First-principles data

LiCuCl2 in R-3m, at 12 GPa by r2SCAN -> atomic volume 14.0 Å³ per atom
ordered ZrBr2.5Cl1.5 in P1, +1.2% biaxial strain in the (010) plane by PBE+D3(BJ) -> strain energy 0.648 meV/atom, average in-plane stress (tensile positive) 0.352 GPa
ZnScAlO4 in Imma, on the lattice of ZnGaAlO4 by r2SCAN -> mean NN distance 1.913 angstrom, average distance from the Sc site to its 6 nearest neighbors 2.035 angstrom
LiCaP in P-62m, +2% biaxial strain in the (0001) plane, other dimensions held by PBEsol -> static dielectric constant ε0 17.1
Cs4NbPtF12 in P-3m1 by SevenNet-l3i5 (machine-learned potential) -> elastic stiffness constant C44 2.16 GPa
β-GaSe in P63/mmc by PET-OMat-S+D3(BJ) (machine-learned potential) (remark: without LO-TO splitting) -> ω_max(Γ) 300 cm-1 [experiment: highest zone-centre phonon = 306.4 cm⁻¹ (hexagonal layered (beta), single crystal, Raman scattering)]
tungsten dioxide, ultrathin sheet by HSEsol -> conduction band minimum below the vacuum level 5.01 eV
oldhamite (calcium sulfide), +1.2% biaxial strain in the (111) plane by HSE06 -> calculated energy band gap 3.42 eV [experiment: unstrained CaS (Fm-3m): band gap = 4.41 eV]
In6N5P in Cm by r2SCAN+D3(BJ) (remark: doubtful: it includes the strain energy of another functional's geometry) -> ΔHf -0.08 eV atom⁻¹
ordered Sc0.75Al0.25N in P2_1/m by rev-vdW-DF2 (remark: doubtful: it includes the strain energy of another functional's geometry) -> ΔHf -1.91 eV atom⁻¹
Ga2TeSe in P-3m1, -1% biaxial strain in the (0001) plane by MACE-MPA-0+D3(BJ) (machine-learned potential) -> strain energy 1.418 meV/atom, average in-plane stress (tensile positive) -0.854 GPa
TaVSe5 in I4mm, at 1.5 GPa by PBE -> electronic density of states near the Fermi level (within about 0.2 eV) 0.625 states/eV per atom, spin polarization around the Fermi energy 18.05 %, maximum spin magnetic moment on a single atom 0.492 μ_B
InAl2P3 in P3m1 by PBEsol -> average electron effective mass 0.34 m_e
TaCrC2 in P4/mmm by r2SCAN -> electronic density of states near the Fermi level (within about 0.2 eV) 0.212 states/eV per atom, mean carrier speed at the Fermi energy 5.996 10⁵ m/s, spin polarization around the Fermi energy 20.61 %, modulus of rigidity (Hill average) 204.0 GPa, Young's modulus (Voigt–Reuss–Hill average) 495.0 GPa, elastic stiffness constant C11 573.6 GPa
Ho2CoGa8 in P4/mmm by PBE -> atomic volume 18.1 Å³ per atom
ordered Ta0.25Nb0.75P in C2, -1.5% uniaxial strain along [100], other dimensions held by rev-vdW-DF2 -> strain energy 5.184 meV/atom, stress along the uniaxial loading direction (positive for tension) -6.967 GPa
famatinite Cu3SbS4 in I-42m, +1.5% biaxial strain in the (100) plane by TPSS -> electronic density of states near the Fermi level (within about 0.2 eV) 0.184 states/eV per atom
Heusler LiNi2Sn, -1% biaxial strain in the (110) plane by PBE -> atomic volume 13.4 Å³ per atom [experiment: unstrained LiNi2Sn (Fm-3m): volume = 13.25 Å³/atom (diffraction)]
ordered W0.75Mo0.25SeTe in Cm by HSE06@PBE -> calculated energy band gap 1.05 eV
LiAsCr4O8 in I-4m2, +1% biaxial strain in the (001) plane by PBEsol -> net magnetization 0.00 Bohr magnetons per atom
ordered W0.25Mo0.75Te2 in Pmm2, +1.5% shear strain between [010] and [001] by rev-vdW-DF2 -> strain energy 0.372 meV/atom, shear stress 0.309 GPa
SnGe5N8 in Pm by HSEsol -> calculated direct gap Eg,dir 3.023 eV
Zn2CdTe3 in Cmc21 by r2SCAN -> average electron effective mass 0.11 m_e
ordered W0.5Mo0.5Te2, ultrathin sheet by LDA -> VBM depth below vacuum 5.00 eV
c-hafnium oxide by PBEsol -> hole effective mass (harmonic mean over directions) 0.714 m_e, modulus of rigidity (Hill average) 122.3 GPa, Young's modulus (Voigt–Reuss–Hill average) 319.1 GPa, elastic stiffness constant C11 611.4 GPa, elastic stiffness constant C12 101.6 GPa [experiment: HfO2 (P21/c): shear modulus = 109.2 GPa (powder, sonic resonance at room temperature); HfO2 (monoclinic, P21/c): Young's modulus = 240 GPa (298 K)]
NaAgO in P4/mmm by WC -> lowest ω_opt(Γ) (< 0 if imaginary) 73.16 cm-1
ordered Hf0.25Ti0.75Si0.75Ge0.25 in Pm, +3.6% biaxial strain in the (010) plane, other dimensions held by rSCAN -> calculated energy band gap 0.00 eV
ordered Cd0.25Mg0.75O in Pm by r2SCAN -> average electron effective mass 0.33 m_e
sodium manganese dioxide in P-1 by HSE06 -> calculated energy band gap 3.89 eV
La2YAlO6 in P4/mmm by PBEsol -> average electron effective mass 0.63 m_e
ordered Ge0.75Si0.25O2 in Cmmm, +1% biaxial strain in the (001) plane by r2SCAN -> atomic volume 9.1 Å³ per atom
ordered In0.5Sc0.5N in P4/mmm by PBEsol -> modulus of rigidity (Hill average) 120.8 GPa, Young's modulus (Voigt–Reuss–Hill average) 300.1 GPa, elastic stiffness constant C11 381.5 GPa, elastic stiffness constant C12 83.46 GPa, elastic stiffness constant C13 127.1 GPa